Q: What does HSE06 give for Cu2GaO4Sc (P-3m1, No. 164)?
A: The calculated minimum vertical band gap is 3.657 eV.

Q: What does optB88-vdW give for S5SeZr3 (R3, No. 146)?
A: The calculated minimum vertical band gap is 1.234 eV.

Q: What does BEEF-vdW give for CaCd2Sb2 (P-3m1, No. 164) (pressurized to 6 GPa)?
A: The calculated minimum vertical band gap is 0.546 eV.

Q: What does HSE06 give for Cd2Hg2S2SeTe (Pm, No. 6) (-1% uniaxial deformation along [010])?
A: The calculated minimum vertical band gap is 0.269 eV.

Q: What does CAM-B3LYP give for AlNaTe2 (R-3m, No. 166)?
A: The calculated minimum vertical band gap is 3.949 eV.

Q: What does N12 give for Al4AsB2P5 (P3m1, No. 156)?
A: The calculated minimum vertical band gap is 0.820 eV.

Q: What does DSH give for Br4C6O6Ru2 (C2/m, No. 12)?
A: The calculated minimum vertical band gap is 5.336 eV.

Q: What does optB88-vdW give for CsLi2ScBr6 (R-3)?
A: The calculated minimum vertical band gap is 3.226 eV.

Q: What does HSE06 give for ZnS (P63mc)?
A: The calculated minimum vertical band gap is 3.392 eV.
As measured, ZnS (sphalerite, F-43m) has a band gap of 3.8 eV (p-type).

Q: What does r²SCAN give for Be2Cd3STe4 (Imm2, No. 44) (pressurized to 4 GPa)?
A: The calculated minimum vertical band gap is 1.616 eV.

Task: estimate the HSE06 result for Hf2CN4 (P-3m1).
Answer: calculated minimum vertical band gap 3.873 eV

Task: estimate the PBEsol result for Na3O3Sc (Pm-3m, No. 221).
Answer: calculated minimum vertical band gap 2.217 eV

Task: estimate the HSE06 result for Al3As5BIn (R3m, No. 160).
Answer: calculated minimum vertical band gap 0.222 eV

Q: What does PBE0 give for Al5As2InN4 (R3, No. 146) (+2.4% biaxial strain parallel to (0001))?
A: The calculated minimum vertical band gap is 2.932 eV.

Q: What does vdW-DF-C09 give for Mg4P2RbSb (P4/mmm, No. 123)?
A: The calculated minimum vertical band gap is 1.152 eV.

Task: estimate the TPSS result for Cd2HgSe3 (Cc, No. 9) (-1.5% biaxial strain parallel to (001)).
Answer: calculated minimum vertical band gap 0.197 eV

Q: What does HSE06 give for Tl2BaSn2Te4 (C2/m)?
A: The calculated minimum vertical band gap is 1.163 eV.

Task: estimate the HSE06 result for C4GePb2Si2Sn (P1, No. 1) (+0.5% uniaxial deformation along [001]).
Answer: calculated minimum vertical band gap 1.271 eV, E_strain 0.289 meV atom⁻¹ and axial stress under uniaxial loading (tensile positive) 1.152 GPa

Q: What does LDA give for rock-salt MgSe (Fm-3m)?
A: The calculated minimum vertical band gap is 2.578 eV.
In the lab, MgSe (zinc blende, F-43m) shows a band gap of 4.05 eV (300 K).

Q: What does HSE06+D3 give for GaSbSe4 (P-42c, No. 112) (using the GaPSe4 cell parameters)?
A: The calculated minimum vertical band gap is 2.060 eV.

Task: estimate the LDA result for β-Ga2O3 (pressurized to 5 GPa).
Answer: calculated minimum vertical band gap 2.345 eV
In the lab, Ga2O3 (β, C2/m) at ambient pressure shows a smallest direct gap of 4.9 eV (ARPES).

Task: estimate the sX-LDA result for Br6Cs2NaSb (Fm-3m, No. 225).
Answer: calculated minimum vertical band gap 3.060 eV

Q: What does PBEsol give for Cl4Cs2Pd (P4/mmm, No. 123)?
A: The calculated minimum vertical band gap is 1.722 eV.

Q: What does HSE06 give for AsB2Sb (R3m, No. 160) (-1.5% uniaxial deformation along [1-100])?
A: The calculated minimum vertical band gap is 2.163 eV.

Task: estimate the r2SCAN0 result for SiGe9 (I-4m2) (+0.8% uniaxial strain along [110]).
Answer: calculated minimum vertical band gap 1.617 eV, E_strain 0.542 meV atom⁻¹ and axial stress under uniaxial loading (tensile positive) 0.972 GPa

Task: estimate the HSE06 result for F4O2Rb2W (C2/m, No. 12) (using the K2WO2F4 cell parameters).
Answer: calculated minimum vertical band gap 4.245 eV

Task: estimate the HISS result for BiNbO4 (Cmc21) (+1.5% uniaxial strain along [010]).
Answer: calculated minimum vertical band gap 4.521 eV, E_strain 1.083 meV atom⁻¹ and axial stress under uniaxial loading (tensile positive) 1.738 GPa
In the lab, BiNbO4 (P-1) shows an optical gap of 3.36 eV (at an unstated temperature, by diffuse reflectance, on a polycrystal).

Q: What does SCAN0 give for Mg2P4PbSi (I-4, No. 82)?
A: The calculated minimum vertical band gap is 2.985 eV.

Q: What does WC give for BiBr6Li2Na (R3, No. 146)?
A: The calculated minimum vertical band gap is 3.307 eV.

Task: estimate the HSE06 result for B2BiP (R3m, No. 160).
Answer: calculated minimum vertical band gap 1.267 eV

Task: estimate the HSE06 result for MgTe (P4_2/mnm, No. 136) (pressurized to 1.5 GPa).
Answer: calculated minimum vertical band gap 3.420 eV
In experiments on MgTe (F-43m) at ambient pressure, the band gap is 3.5 eV (quoted in the Experimental column of Table 1).

Q: What does sX-LDA give for LiBaOH (P4/nmm)?
A: The calculated minimum vertical band gap is 2.828 eV.